Calculated properties

r²SCAN gives a neutral In vacancy defect (VIn) in YRhIn (space group P6̄2m, #189) (μ_In at the In-rich limit) a formation energy of 2.32 eV. r²SCAN predicts that the (310) surface plane of B2 NiBe (nonmagnetic calculation) has a surface energy of 2.78 J/m2. r²SCAN predicts that Hf₉N₈Te₈ (space group R3̄m, #166) has a lowest plasma frequency of any direction of 0.73 eV, a highest plasma frequency of any direction of 3.74 eV, a plasma frequency along a of 3.74 eV, a plasma frequency along b of 3.74 eV, a plasma frequency along c of 0.73 eV and a root-mean-square Fermi velocity of 6.09 10⁵ m/s. r²SCAN gives NaAg7MnGa7O8S8 (space group P1) (remark: the magnetic order is undecided) a largest atomic moment of 3.39 μB, a magnetisation of 0.08 T and a lead of parallel spins over the best other order of 0.0 meV per magnetic atom. r²SCAN gives Zr₉C₆As₄ (space group P3̄m1, #164) a bulk modulus of 176 GPa. r²SCAN predicts that a neutral N vacancy defect (VN) in Li₂Mg₂Hf₃N₆ (space group P3m1, #156) has a change of the net moment by a vacancy of 0.00 μB. r²SCAN gives MgSiP₂ (space group Pna2₁, #33) a volume of 21.0 Å³/atom. Experiment gives MgSiP2 (I-42d) a volume of 20.65 Å³/atom (diffraction). r²SCAN gives Ta₃B₂C₂ (space group P6̄m2, #187) a bulk modulus of 328 GPa. r2SCANh predicts that Sr₁₆OsW₇O₄₀ (space group P1, #1) (remark: the magnetic order is undecided) has a largest atomic moment of 0.79 μB and a magnetisation of 0.03 T. r²SCAN gives ZnAu₂O₄ (space group I4₁/amd, #141) a volume of 14.2 Å³/atom. r²SCAN predicts that CsSc6Te8 (space group Pmma) has a surface energy of the lowest termination of the easiest face of 0.16 J/m² and a work function of the lowest termination of the easiest face of 1.21 eV. HSE06 predicts that HfTaN₃ (space group R3c, #161) has a calculated band gap of 2.78 eV. r²SCAN predicts that interstitial H in TaW8Re4Si26 (space group I4/m) has a binding energy of one added H atom of -1.90 eV, a volume that one added H atom takes up of 3.8 Å³ and a change of the cell's net moment with one H atom added of 0.00 μB. RPBE gives the (112) surface plane of LaNiRhGa₂ (space group P4/nmm, #129) an adsorption energy of C by RPBE of 2.51 eV. r²SCAN gives Nb₂₄O₂₅ (space group Pm3̄m, #221) a volume of 12.4 Å³/atom. the study of a defect (r2SCAN+rVV10, against HSE06's band edges) predicts that a H interstitial defect (Hᵢ) in I-Cu₂WS₄ has a defect's formation energy in mid-gap, under the growth that favours it of 1.77 eV and a formation energy of interstitial H⁺ at the valence-band top of 0.60 eV. r2SCAN+rVV10 gives the (100) surface of β-PbO2 (space group P42/mnm) a surface energy of 1.16 J/m2. r²SCAN gives GaS (space group R3̄m, #166) a volume of 22.6 Å³/atom. In the lab, GaS (P63/mmc) shows a volume of 21.57 Å³/atom (diffraction). r2SCAN+rVV10 gives CdIn₄As₄Te (space group C2/m, #12) a magnetic moment of 0.00 μB/atom. PBEsol gives LaPdSe (space group P6₃/mmc, #194) a density of 8.24 g/cm³, an energy above competing phases of 201 meV/atom and a states at Fermi level of 0.49 per eV per atom. r²SCAN predicts that Ag₆Si₂O₇ (space group C2/m, #12) has a volume of 14.2 Å³/atom. Experiment gives it a volume of 14.11 Å³/atom (diffraction). band alignment (HSE06, as a correction to r2SCAN+rVV10) gives the (101) surface plane of Na₃NbSe₄ (space group P4̄2₁c, #114) (against: InP) (remark: about 1.5 eV more on a face of like energy) a barrier for holes from InP by HSE06 at the most stable face of -0.76 eV. HSEsol gives Ca₂La₂NiO₆(O₂) (space group P2₁/c, #14) a calculated band gap of 2.86 eV. the study of adsorption in HSE06 (starting from r2SCAN's structures) predicts that the (010) surface plane of Y₂₃Fe₈SbO₄₈ (space group P1, #1) (slab: large) (remark: on one of two sides that nearly tie) has an adsorption energy of H by HSE06 of -0.29 eV. HSE06 predicts that Li2CdSnS4 (space group C2/m) has a calculated band gap of 2.72 eV. In the lab, Li2CdSnS4 (Pmn21) shows an optical gap of 3.26 eV (diffuse-reflectance spectroscopy). r²SCAN gives Zr₅Ga₄Si (space group Cmcm, #63) a density of 6.71 g/cm³, an energy above competing phases of 14 meV/atom, a cohesive energy of 5.22 eV/atom and a states at Fermi level of 0.54 per eV per atom. r2SCAN+rVV10 predicts that ordered Ga₀.₅Al₀.₅Te (space group R3m, #160) has a shear modulus of 17 GPa and a Young's modulus of 42 GPa. r2SCAN+U gives PdTi16V7O40 (space group P-1) a volume of 10.8 Å³/atom. r2SCAN+U+rVV10 gives Cu₃Ta₂O₈ (space group P1̄, #2) a density of 7.66 g/cm³ and an energy above competing phases of 25 meV/atom. r2SCAN+rVV10 predicts that Sr3AlN3 (space group C2/m) has a density of 4.70 g/cm³, an energy above competing phases of 28 meV/atom and a cohesive energy of 4.47 eV/atom. HSE06 gives K15Ga7Al8O27(NH)(OH)F3 (space group P1) a volume of 15.0 Å³/atom. r2SCAN+D4 predicts that Ra₅Hg₃Sb (space group Cmmm, #65) has a shear modulus of 12 GPa and a Young's modulus of 31 GPa.